Simulation summary

Crystal  Space group  System  observed  Method  Cell volume per atom [Å3/atom]
NaPbSb  F-43m, cubic  -  -  BEEF-vdW  36.1
InGaSe3  Cc, monoclinic  -  -  PET-OMat-S (machine-learned potential)  28.9
Ca3AsIBr2  P4/mmm, tetragonal  -  -  SevenNet-0 (machine-learned potential)  31.9
Mg2Si  Fm-3m  +2% uniaxial strain along [111]  unstrained Mg2Si (Fm-3m): volume 21.34 Å³/atom (diffraction)  PBEsol  21.4
cubic CdO2  Pa-3  -3.6% biaxial strain in the (110) plane  -  HSE06  12.1
HfNb5Pd2  Immm, orthorhombic  -1% isotropic strain within the (100) plane  -  HSE06  17.4
SnZrCl6  R-3, rhombohedral  uniaxially strained by +0.8% along [0001]  -  PBEsol  27.4
Mg2In  Immm  -  -  PBEsol  22.4
stannite BeCu2SnSe4  I-42m, tetragonal  -  -  PBEsol  21.1
Ba4Ge3O10  I4/mmm, tetragonal  uniaxially strained by -1.5% along [110]  -  LC-ωPBE  12.7
RbAuH2I4  I222, orthorhombic  -  -  PBEsol  32.7
Rb2WOCl5  I4mm, tetragonal  -  -  PET-OMat-S (machine-learned potential)  29.7
LuSbO4  I4_1/a, tetragonal  -  -  PBEsol  12.0
Ti2Rh  I4/mmm  -  -  HISS  14.9
Mg2CaBN3  P6_3/mmc, hexagonal  -1.5% isotropic strain within the (0001) plane  -  MACE-MPA-0 (machine-learned potential)  14.1
TiRh7  Fm-3m, cubic  -  -  vdW-DF3-opt1  13.7